SevenNet-l3i5 (machine-learned potential) predicts that Fe5Ni3 in Cmmm, No. 65 has a modulus of rigidity (Hill average) of 59.44 GPa and a Young's modulus (Voigt–Reuss–Hill average) of 156.4 GPa.

PBEsol gives NaGaS2 in I-42d a volumetric mass density of 2.903 g/cc, a nearest-neighbor distance averaged over all atoms of 2.398 Å, a lattice constant a of 6.334 Å, a c-axis lattice parameter of 8.946 Å and a mean bond length between the Ga site and its 6 nearest neighbours of 2.809 Å.

PW91+U predicts that CaTa2O6 in P4_2/mnm, No. 136 has a CBM effective mass of 2.32 m_e.

PBE predicts that a sheet of Ge2SSe has an electron affinity (EA) of 3.24 eV.

MACE-MPA-0 (machine-learned potential) gives D022 HfAl3 a volume per atom of 16.9 Å3/atom.

PBE predicts that Ag2AuSn in P3m1, No. 156 (remark: doubtful) has an electronic DOS in a window of about ±0.2 eV centered on the Fermi energy of 0.302 states/eV per atom and a mean Fermi speed of 11.10 10⁵ m/s.

HSE06@PBE predicts that Cd2SnZnO4 in Pmm2 (-1% uniaxial strain along [001]) has a theoretical E_gap of 1.40 eV.

PBEsol predicts that O3-type NaCrS2 (-3% (0001) biaxial strain) has a magnetic moment of 0.75 μB per atom.

LDA predicts that CoNiGeSi in P2_1, No. 4 (under uniaxial strain of +2.4% in the [010] direction) has a volume per atom of 11.3 Å3/atom.

LDA predicts that IrMoO4 in Cmmm, No. 65 (remark: not the ground state; doubtful: it includes the strain energy of another functional's geometry) has a formation energy per atom of -1.67 eV per atom.

In experiments on SnO2 (P42/mnm), the volume is 11.92 Å³/atom (diffraction). PBE gives SnO2 in P3_221, No. 154 a volume per atom of 18.3 Å3/atom.

GFN1-xTB (tight binding) predicts that InB3N4 in P-43m has a volume per atom of 8.2 Å3/atom.

PBE+U predicts that Cu2S in Pn-3m, No. 224 has a CBM effective mass of 0.36 m_e.

PBEsol predicts that Na3VO4 in I-42m (remark: without LO-TO splitting) has a highest optical phonon frequency at Γ of 822 cm⁻¹.

PBE gives Pb2CuCdO4 in P4/mmm, No. 123 (P = 6 GPa) a volume per atom of 15.9 Å3/atom.

r2SCAN gives a freestanding sheet of WReSe4 (+3.6% equibiaxial in-plane strain) an electronic DOS in a window of about ±0.2 eV centered on the Fermi energy of 0.320 states/eV per atom, an E_strain of 33.91 meV/atom and a mean in-plane stress (σxx + σyy)/2 (negative in compression) of 4.506 N/m.